1. monoclinic ordered Ge0.25Si0.75 (Cm), under uniaxial strain of +2% in the [001] direction: vdW-DF-cx computed band gap 0.29 eV
2. orthorhombic WB, 10 GPa: PW91 computed band gap 0.00 eV [experiment: WB (β, orthorhombic Bf CrB-type, Cmcm) at ambient pressure: band gap = 0 eV (metallic, no gap)]
3. orthorhombic ordered SnS1.5Se0.5 (Imm2), under biaxial strain of +0.75% in the (001) plane: HSE06@PBE computed band gap 1.50 eV
4. InS (Pnnm): HSE06@PBE computed band gap 2.21 eV [experiment: band gap = 1.9 eV (single crystal, 300 K, optical measurements)]
5. monoclinic ordered ZnIn0.5Al1.5O4 (Cm), under biaxial strain of -1.5% in the (100) plane: PBE+D3(BJ) computed band gap 2.14 eV
6. tetragonal ScTaO4 (P-4m2): GW (G0W0 from PBE) computed band gap 3.83 eV
7. trigonal ordered Cs0.5Li0.5Te0.25Se0.75 (P3m1), 0.5 GPa: HSE06@PBE computed band gap 1.68 eV
8. HfTiO4 (P-421m), +0.5% uniaxial strain along [100]: rev-vdW-DF2 computed band gap 2.24 eV [experiment: HfTiO4 (orthorhombic, Pbcn): optical gap = 3.42 eV (film, annealed, indirect allowed transition, XPS Hf:Ti 0.38:0.62, optical absorption)]
9. hexagonal Ni2In (P63/mmc), 4 GPa: r2SCAN computed band gap 0.00 eV
10. hexagonal Rb6AuCuO2 (P-6m2), under biaxial strain of +3.6% in the (0001) plane: PBE+D4 computed band gap 0.91 eV
11. alpha-NaMnO2 (C2/m): revPBE+U (remark: not the ground state) computed band gap 2.05 eV
12. trigonal ordered CuGa0.5Al0.5O2 (P-3m1), under biaxial strain of -3% in the (0001) plane: PBEsol computed band gap 1.42 eV [experiment: unstrained CuGa0.5Al0.5O2 (alloy, R-3m): band gap = 2.84 eV (optical absorption)]
13. HfPtZr2Te8, free-standing 2D crystal: r2SCAN computed band gap 0.00 eV
14. TiSiO4 (Cmmm), on the lattice of SnSiO4: GW (G0W0 from PBE) computed band gap 2.63 eV
15. Pd2Te2SeS (Pm): PW91 computed band gap 0.00 eV
16. monoclinic ordered Cd0.75Zn0.25O (C2/m): PBE0 computed band gap 1.69 eV [experiment: Cd0.75Zn0.25O (alloy, Fm-3m): optical gap = 2.8 eV]
17. Ga3AlO6 (R3): HSE06@PBE computed band gap 5.08 eV [experiment: Al0.5Ga1.5O3 (alloy, monoclinic beta, C2/m): band gap = 5.15 eV (film, XPS energy loss onset)]
18. Al3GaP4 (Cm), +2.4% uniaxial strain along [010]: HSE06@PBE computed band gap 2.14 eV
19. tetragonal Pb2TiSnO6 (P4/mmm): PBE computed band gap 1.90 eV
20. Ni6Sn2BiSb (Pmm2): PBEsol computed band gap 0.00 eV
21. monoclinic ordered Sc0.875In0.125N (P2/m), under biaxial strain of +3% in the (001) plane: r²SCANh computed band gap 1.30 eV
22. cubic HfO2 (Fm-3m), at 8 GPa: GW (G0W0 from LDA) computed band gap 5.64 eV [experiment: HfO2 (monoclinic, P21/c) at ambient pressure: band gap = 6.0 eV (approximate)]
23. orthorhombic KScHf2O6 (Amm2): PW91 computed band gap 3.39 eV
24. trigonal ordered Ge0.875Si0.125 (P3m1), under biaxial strain of +1% in the (0001) plane: PBE computed band gap 0.00 eV
25. monoclinic KHSO4 (P21/c): HSE06@PBE computed band gap 7.54 eV
26. cubic GeSnO3 (Pm-3m): rSCAN computed band gap 2.09 eV
27. trigonal HfSSe (P3m1), under biaxial strain of +0.5% in the (0001) plane: PBE0@PBE computed band gap 2.09 eV
28. trigonal ordered Mg0.25Zn0.75S0.5Se0.5 (P3m1): HSE06@PBE computed band gap 2.44 eV
29. orthorhombic Sr3Fe2O5 (Immm), under biaxial strain of +1% in the (001) plane: r2SCAN computed band gap 0.00 eV
30. trigonal Au3Pd2Cu2Al2 (P3m1), under uniaxial strain of +1.5% in the [0001] direction: PBE computed band gap 0.00 eV
31. orthorhombic SrHgPBr (Pmm2), under uniaxial strain of -1% in the [010] direction: HSE06@PBE computed band gap 0.91 eV
32. AgScSe2 (I41/amd): AM05 computed band gap 0.25 eV